Computed values

With r2SCAN+D3, we obtain for potassium titanyl arsenate [Pna2₁, orthorhombic] a static dielectric constant κ of 18.9. In the lab, it shows a static permittivity of 18. Calculations on cubic Cs₂KMnF₆ with vdW-DF3-opt2 yield a calculated electronic band gap of 0.31 eV. Calculations on InPS₄ [I4̄, tetragonal] (on the r2SCAN structure) with r2SCANh yield a calculated min. direct gap of 3.58 eV. Measurements on it find a band gap of 3.44 eV. With DFT (r2SCAN), we obtain for tetragonal spinel lithium zinc niobate a static dielectric constant κ of 16.2. Experimentally, it has a static permittivity of 15.6 (powder, microwave dielectric measurement). Calculations on K3Cr2P3S12 [P21/c] with optB88-vdW (remark: it relaxed far from the starting structure) yield a site-resolved spin magnetic moment of Cr of 2.64 μ_B. Calculations on ferberite (iron tungstate) with r2SCAN+U yield a formation energy of -2.04 eV/atom. In the lab, it shows a formation enthalpy of -1155 kJ/mol (298 K). Calculations on AgAsSe₂ [R3̄m, rhombohedral] with revPBE+D3 yield a formation energy of -0.10 eV/atom. Measurements on AgAsSe2 (phase not stated) find a formation enthalpy of -54.4 kJ/mol (298 K, EMF). With BEEF-vdW, we obtain for AlB2-type erbium disilicide a unit-cell parameter a of 4.076 angstrom and a length of lattice vector c of 3.864 angstrom. Experimentally, it has a = 3.799, c = 4.09 Å (hexagonal, AlB2 type, Si-deficient, also given as ErSi1.7). Calculations on perovskite dysprosium orthoferrite (on the r2SCAN+rVV10 structure) with hybrid DFT (HSE06) (remark: on the structure from r²SCAN+rVV10, of the electrons alone, at long wavelengths) yield a refraction index of 2.23 and a birefringence of 0.0510. When DyFeO3 (Pnma) is measured, the size of the birefringence is 0.034 (orthorhombic perovskite, at 633 nm). With r2SCAN+D4, we obtain for rock-salt HfN [Fm-3m] a unit-cell parameter a of 4.516 angstrom. When HfN (Fm-3m) is measured, a = 4.525 Å. With vdW-DF2, we obtain for mullite-type PbAlO(BO₃) a formation energy of -2.60 eV/atom. Calculations on Ba₅(BO₃)₃F [Pnma, orthorhombic] with r2SCANh yield a calculated electronic band gap of 5.45 eV. Measurements on Ba5(BO3)3F (Pnma) find an optical gap of 5.3 eV (orthorhombic, Sr5(BO3)3F type, single crystal, 300 K, optical absorption).